Computed values

CdHg₃Ge₂Si₂P₈ [C2] (cell parameters taken from CdHg₃Sn₂Si₂P₈) was studied in TM, where its computed electronic band gap equals 0.00 eV. MgIr₂Sn₂ [Pmmn] was studied in PBEsol, where its DOS near E_F (about ±0.2 eV) equals 0.416 states/eV per atom. Within LDA, CuS [C2/c] is found to have a DOS near E_F (about ±0.4 eV) of 0.380 states/eV per atom. Within PBEsol, Sr₃SnS [Pm-3m] is found to have a bulk modulus of 35 GPa. Cd2CrAl3O8 [R-3m] (+3.38% shear strain between [11-20] and [0001]) was studied in PBEsol+SOC, where its maximum atom-resolved spin moment equals 2.820 μB and its largest absolute orbital contribution to an atom's magnetic moment equals 0.025 μB. Ga₂AlAs₃ [Cm] was studied in HSE06, where its computed minimum direct band gap equals 1.502 eV and its ΔE relative to the Cmc21 ordered structure (33% unlike pairs) equals 0.437 meV atom⁻¹. Within MACE-MPA-0 (machine-learned potential), CrRhNi₂ [I-4m2] is found to have an average volume per atom of 12.1 Å3/atom. C₆H₁₀S₂ [P2₁/c] ((001)-plane biaxial strain: +1.5%) was studied in HSE06+D3, where its longest C–X distance (X = first-shell neighbor) equals 1.095 Å. MgCuSSe [R3m] was studied in r2SCAN, where its average volume per atom equals 21.5 Å3/atom. Within r2SCAN, KNa₄Br₅ [Immm] is found to have a formation enthalpy of -1.92 eV atom⁻¹. Within PBEsol, ZnSiO₃ [Ibam] (uniaxial [001] strain of +2%) is found to have an E_strain of 3.102 meV atom⁻¹ and a uniaxial tensile stress (negative in compression) of 3.599 GPa. Within WC, Fe₃Cu [Pm-3m] is found to have a DOS near E_F (about ±0.2 eV) of 0.969 states/eV per atom, an average Fermi velocity of 2.954 10⁵ m/s, a spin polarization near the Fermi level of 13.83 % and a maximum atom-resolved spin moment of 1.941 μB. HgZn₃S₄ [P3m1] ((0001)-plane biaxial strain: -1%) was studied in GLLB-SC, where its electron band mass equals 0.17 m0. Within PBEsol, BaCaAsBr [R-3m] (remark: doubtful) is found to have a m_h* (harmonic average over directions) of 4.459 m0. CB4Cl6O [R3m] (at 1 GPa) was studied in HSE06+BSE (remark: doubtful: the result may have an error that comes from the set-up or the analysis), where its energy of the first bright exciton equals 3.381 eV. VWMnGe [F-43m] was studied in PBEsol (remark: not the ground state; doubtful), where its DOS near E_F (about ±0.2 eV) equals 0.832 states/eV per atom and its average Fermi velocity equals 3.149 10⁵ m/s. YScAl2N4 [I-4m2] was studied in M11, where its computed minimum direct band gap equals 7.145 eV. Ba₂Ti₂O₅ [Pmmm] was studied in r2SCAN, where its computed electronic band gap equals 0.00 eV. triple perovskite Ba₃NiNb₂O₉ was studied in LC-ωPBE (remark: doubtful: the step to a band edge, which was taken from another method's bands, may not hold here), where its computed electronic band gap equals 9.49 eV. Sc₄FeCo [P4/mmm] was studied in LDA, where its magnetization M equals 0.05 Bohr magnetons per atom. Hf₂N [I4₁/amd] was studied in rSCAN, where its DOS near E_F (about ±0.2 eV) equals 0.401 states/eV per atom. Within PET-OMAD-S (machine-learned potential), ZnS [P3m1] ((10-10)-plane biaxial strain: -1%) is found to have an average volume per atom of 19.0 Å3/atom. Experimentally, unstrained ZnS (10-layer polytype, P63mc) has a volume of 19.76 Å³/atom (diffraction). RuNi₆Cu [P4/mmm] was studied in r2SCAN+rVV10, where its magnetization M equals 0.73 Bohr magnetons per atom. An atomically thin sheet of C₃NH₅I (cell parameters taken from C₃NH₅Br) was studied in HSE06, where its computed minimum direct band gap equals 4.663 eV. Within optB88-vdW, Mg2C [Fm-3m] is found to have a m_h* (harmonic average over directions) of 0.347 m0. LaPdAuSn₂ [P4/nmm] (uniaxial [110] strain of +1.5%) was studied in HSE06, where its DOS near E_F (about ±0.2 eV) equals 0.308 states/eV per atom. Within WC+SOC, Mo3Rh [Pm-3n] is found to have a computed electronic band gap of 0.00 eV. Li7NbO6 [R3] (+2% biaxial strain in the (11-20) plane) was studied in HSE06@PBE, where its computed electronic band gap equals 5.75 eV. Within r2SCAN, K₂H₄CoTe₂O₁₀ [P-1] is found to have a magnetization M of 0.05 Bohr magnetons per atom. La₄SeS₄ [C2/m] was studied in PET-MAD-S 1.6 (machine-learned potential), where its isotropic shear modulus μ (Hill approximation) equals 25.27 GPa, its polycrystalline Young's modulus (Hill) equals 65.70 GPa, its Poisson's ratio (Voigt–Reuss–Hill average) equals 0.300, its polycrystalline longitudinal sound velocity equals 4.331 km s⁻¹, its transverse acoustic velocity v_T in polycrystalline form equals 2.315 km s⁻¹ and its Debye temperature (elastic) equals 248.2 K. Within PBEsol+DMFT, Ba₃SrNi₂Sb₂O₁₂ [P-4m2] is found to have a largest screened d-shell local moment in the paramagnetic phase of 0.694 μB, a largest instantaneous d-shell moment m_inst of 1.402 μB and a mass enhancement factor of 2.488. Within WC, Lu2SnO [P4/nmm] (+4.5% uniaxial strain along [110]) is found to have a DOS near E_F (about ±0.2 eV) of 0.164 states/eV per atom.